r²SCAN run on MoW3 (P2/m, monoclinic) finished: atomic volume = 15.9 Å³/atom
vdW-DF-C09 run on Cu2GeSSe2 (Cmc21), +1.2% biaxial strain in the (010) plane finished: atomic volume = 21.1 Å³/atom
PBEsol run on YCuS2 (Cm, monoclinic) finished: atomic volume = 19.5 Å³/atom [expt.: YCuS2 (Pnma): volume = 21.06 Å³/atom (diffraction)]
r²SCAN run on SrY2F8 (C2/m, monoclinic), -0.5% uniaxial strain along [001] finished: atomic volume = 13.2 Å³/atom
PET-OMAD-S (machine-learned potential) run on TiMoC (Pmn21) finished: atomic volume = 12.2 Å³/atom
optB86b-vdW run on V2GaC (R-3m, rhombohedral) finished: atomic volume = 11.9 Å³/atom
PET-MAD-S 1.6+D3(BJ) (machine-learned potential) run on Zn2SnO4 (Pbam) finished: atomic volume = 11.4 Å³/atom
r²SCAN+SOC run on HfWCS (P-6m2, hexagonal) finished: atomic volume = 13.9 Å³/atom